Computed values

ordered Sn$_{0.25}$Si$_{0.75}$O$_{2}$ [C2, monoclinic] by GGA-PBEsol => computed energy band gap 3.5 eV
rock-salt ScN [Fm-3m], (110) surface, 9.5 Å film by GGA-PBEsol => computed energy band gap 0.3 eV [lab value: bulk ScN (Fm-3m): band gap = 0.9 eV]
ZrHf$_{2}$S$_{6}$ [R$\bar{3}$, rhombohedral] by PBE+D3(BJ) => computed energy band gap 0.8 eV
wurtzite InP [P63mc], (11-20) surface, 8.4 Å film by HSE06@PBE => computed energy band gap 2.1 eV [lab value: InP (P63mc): band gap = 1.42 eV (nanostructure, 300 K, photoluminescence)]
Hf2ZrTiO8 [I-42m] by GGA-PBE => computed energy band gap 3.3 eV
ordered Sb$_{2}$Se$_{0.5}$Te$_{2.5}$ [P$\bar{1}$, triclinic] by DFT-LDA => computed energy band gap 0.0 eV
Rh$_{3}$Ru [Imm2, orthorhombic] by GGA-PBE => computed energy band gap 0.0 eV
GaScS$_{3}$ [P3m1, trigonal], nanosheet, layer count 1 by HSE06 hybrid DFT => computed energy band gap 2.0 eV
Sc2AlN3, (10-10) film, about 8 Å thick ({211} on the underlying cubic axes), with Lu for the outermost Sc by HSE06 hybrid DFT => computed energy band gap 1.2 eV
Sc2InGaO6 [R3] by HSE06 hybrid DFT => computed energy band gap 4.9 eV
ordered In$_{0.5}$Ga$_{0.25}$Al$_{0.25}$P [P3m1, trigonal], (11$\bar{2}$0)-oriented surface, slab thickness = 10.1 Å by HSE06@PBE => computed energy band gap 2.2 eV [lab value: bulk In0.5Ga0.25Al0.25P (alloy, F-43m): band gap = 2.25 eV (disordered alloy, at direct-indirect crossover composition)]
BiSbTe$_{3}$ [R3m, rhombohedral], nanosheet, number of layers: 3 by optB86b-vdW => computed energy band gap 0.3 eV
W2MoCrN4 [Cm], (010) surface, 7.1 Å film by GGA-PBEsol => computed energy band gap 0.0 eV
argutite (GeO$_{2}$), (100)-oriented surface, slab thickness = 13.3 Å by PBE+D3 => computed energy band gap 1.9 eV [lab value: bulk GeO2 (rutile, P42/mnm): band gap = 4.68 eV]
tetragonal perovskite AgCsF$_{3}$ by GGA-PBE => computed energy band gap 0.0 eV
MgZnO2 [R-3m], (10-10) surface, 5.3 Å film by HSE06@PBE => computed energy band gap 2.7 eV [lab value: MgZnO2 (alloy, P63mc): band gap = 4.5 eV (film)]
AlB$_{2}$N$_{3}$ [Imm2, orthorhombic] by HSEsol => computed energy band gap 4.3 eV
LuGa3 [Pm-3m], (111) surface, 12.0 Å film by SCAN => computed energy band gap 0.0 eV [lab value: bulk LuGa3 (Pm-3m): band gap = 0 eV (a metal, no gap)]
galena (PbS), (001)-oriented surface, slab thickness = 9.0 Å by HSE06@PBE => computed energy band gap 1.5 eV [lab value: bulk PbS (cubic, Fm-3m): band gap = 0.41 eV (298 K)]
ordered Hf$_{0.5}$Zr$_{0.5}$Se$_{2}$, nanosheet by GGA-PBEsol => computed energy band gap 0.5 eV
NiTeSe [P3m1, trigonal], (11$\bar{2}$0)-oriented surface, slab thickness = 7.4 Å by GGA-PBE => computed energy band gap 0.0 eV
Li2Mg [Cmcm] by GGA-PBE => computed energy band gap 0.0 eV
B2 CsH, (110)-oriented surface, slab thickness = 5.4 Å by GGA-PBEsol => computed energy band gap 2.2 eV [lab value: CsH (Fm-3m): band gap = 4.4 eV (at zero pressure)]
HgSbS$_{3}$ [P$\bar{1}$, triclinic], nanosheet, number of layers: 2 by HSE06@PBE => computed energy band gap 1.8 eV
MgO [Fm$\bar{3}$m, cubic], (001)-oriented surface, slab thickness = 10.6 Å by HSE06 hybrid DFT => computed energy band gap 4.9 eV [lab value: bulk MgO (rock salt, Fm-3m): band gap = 7.83 eV]
Ir$_{3}$Zr, (111) slab, thickness ≈ 9 Å, Al substituted for the outermost Ir by GGA-PBE => computed energy band gap 0.0 eV
Al$_{2}$InP$_{2}$As [Imm2, orthorhombic] by HSE06@PBE => computed energy band gap 1.9 eV
corundum-type In$_{2}$O$_{3}$ [R$\bar{3}$c, rhombohedral], (0001)-oriented surface, slab thickness = 7.2 Å by HSE06@PBE => computed energy band gap 3.2 eV [lab value: bulk In2O3 (corundum (α), R-3c): optical gap = 3.7 eV]
ordered PtSe$_{1.5}$Te$_{0.5}$ [P3m1, trigonal], nanosheet, number of layers: 2 by DFT-LDA => computed energy band gap 0.0 eV
PbSnGe$_{2}$S$_{4}$ [Pm, monoclinic] by HSE06@PBE => computed energy band gap 1.6 eV
Si$_{2}$GeS$_{6}$ [C2, monoclinic] by r2SCAN meta-GGA => computed energy band gap 2.1 eV
ordered In$_{0.5}$Ga$_{0.5}$S$_{0.25}$Se$_{0.75}$ [Cm, monoclinic], nanosheet, number of layers: 2 by HSE06@PBE => computed energy band gap 1.9 eV